| Compound | Symmetry | experiment | Theory | Longitudinal wave velocity vl [km s⁻¹] | Transverse sound velocity [km s⁻¹] | ΘD [K] |
|---|---|---|---|---|---|---|
| BaMn₂Sb₂ | I4/mmm, no. 139 | Debye temperature 202 K (tetragonal ThCr2Si2-type, calorimetric, heat capacity) | GGA-PBE | 3.29 | 1.81 | 198 |
| cubic Y2O3 | Ia-3 | longitudinal speed of sound 6.66 km/s (cubic, polycrystal, 298 K, resonance), transverse speed of sound 3.67 km/s (polycrystal, 99.99% dense, ultrasonic pulse-echo), Debye temperature 460 K (approximate) | BEEF-vdW | 6.62 | 3.52 | 471 |
| half-Heusler LuPtBi | - | Debye temperature 190 K (cubic half-Heusler, calorimetric, specific heat) | GGA-PBE | 3.37 | 1.77 | 202 |
| NdAlGe | I4₁md, no. 109 | - | r2SCAN+rVV10 | 5.20 | 3.14 | 367 |
| In4Se3 | Pnnm | longitudinal speed of sound 3.15 km/s (polycrystal, ultrasonic measurement), transverse speed of sound 1.81 km/s (polycrystal, ultrasonic measurement), Debye temperature 198 K (from elastic constants, ultrasonic pulse-echo) | GGA-PBEsol | 3.09 | 1.70 | 186 |
| hexagonal WC | - | longitudinal speed of sound 7060 m/s, or 7.06 km/s (ceramic, hot-pressed armor-grade), transverse speed of sound 4.4 km/s (ceramic, 98.5% dense, sound velocity measurement), Debye temperature 493 K (calorimetric) | revPBE+D3 | 7.14 | 4.36 | 658 |
| α-Bi₂Se₃ | - | Debye temperature 180 K | vdW-DF3-opt2 | 3.00 | 1.74 | 181 |
| chalcopyrite CuInSe2 | I-42d | longitudinal speed of sound 3.77 km/s (diamond-like, literature experiment), transverse speed of sound 1.982 km/s (polycrystal, 295 K, ultrasonic pulse-echo), Debye temperature 222 K | r2SCAN+D4 | 4.06 | 2.01 | 230 |
| rock-salt EuTe | Fm3̄m, no. 225 | Debye temperature 140 K (calorimetric, specific heat) | LDA | 3.34 | 1.98 | 198 |
| tetragonal TlSe | I4/mcm | Debye temperature 180 K (tetragonal) | MS2 | 2.32 | 1.27 | 137 |
| DyCuGe | P6₃mc, no. 186 | - | AM05 | 4.52 | 2.67 | 333 |
| L10 PtHg | - | PtHg (phase not stated): Debye temperature 206 K (from two-phase Hg63Pt37 sample, Mössbauer recoil-free fraction) | MS2 | 3.53 | 1.47 | 191 |
| half-Heusler TiCoSb | - | longitudinal speed of sound 5.691 km/s (half-Heusler, ceramic), transverse speed of sound 3.23 km/s (half-Heusler, ceramic), Debye temperature 417 K (half-Heusler, from elastic constants, sound velocity measurement) | r2SCAN+D4 | 5.98 | 3.37 | 437 |
| 211 MAX phase Nb₂AlC | - | longitudinal speed of sound 7.12 km/s (by ultrasonic pulse echo, on a polycrystal), transverse speed of sound 4306 m/s (211 MAX phase), Debye temperature 540 K (polycrystal, calorimetric, low-temperature heat capacity) | r²SCAN | 7.34 | 4.32 | 582 |
| L12 YbIn₃ | - | - | PBE+D3 | 3.27 | 1.93 | 220 |
| PdGa | P213 | - | LDA | 4.95 | 2.47 | 341 |
| YbB₆ | Pm3̄m, no. 221 | Debye temperature 450 K (diffraction, x-ray) | rVV10 | 6.87 | 3.82 | 538 |
| gamma-CuI | - | longitudinal speed of sound 2.797 km/s (zincblende, single crystal, 300 K, Hill average of single-crystal constants, ultrasonic pulse), Debye temperature 181 K (zincblende) | revTPSS | 3.27 | 1.58 | 174 |
| rock-salt LiCl | - | longitudinal speed of sound 5.26 km/s (298 K), transverse speed of sound 3.058 km/s (NaCl structure, polycrystal, derived from elastic constants and density, VRH average), Debye temperature 420 K (from measurements near half the Debye temperature) | r²SCAN | 5.63 | 3.37 | 433 |
| CeCo3B2 | P6/mmm | Debye temperature 278 K (calorimetric, specific heat) | vdW-DF-cx | 6.65 | 3.71 | 555 |
| LiAlO2 | P41212 | LiAlO2 (phase not stated): Debye temperature 676 K (calorimetric, low-temperature heat capacity) | r2SCAN+D3 | 8.11 | 4.49 | 681 |
| C15 CsBi₂ | - | Debye temperature 123 K (single crystal, calorimetric, low-temperature specific heat) | BEEF-vdW | 2.22 | 1.14 | 110 |
| chlorargyrite (AgCl) | - | longitudinal speed of sound 3.114 km/s (rock salt, 295 K, Hill average of single-crystal elastic constants, ultrasonic pulse), transverse speed of sound 1.194 km/s (rock salt, 295 K, Hill average of single-crystal elastic constants, ultrasonic pulse), Debye temperature 183 K (298 K, calorimetric, fitted to room-temperature data) | revPBE+D3 | 3.19 | 1.14 | 131 |
| Cr2AlC MAX phase | P63/mmc | longitudinal speed of sound 7.215 km/s (polycrystal, ultrasonic speeds of sound), transverse speed of sound 4770 m/s (211 MAX phase), Debye temperature 644 K (polycrystal, from elastic constants, ultrasonic speeds of sound) | vdW-DF3-opt2 | 8.20 | 5.01 | 741 |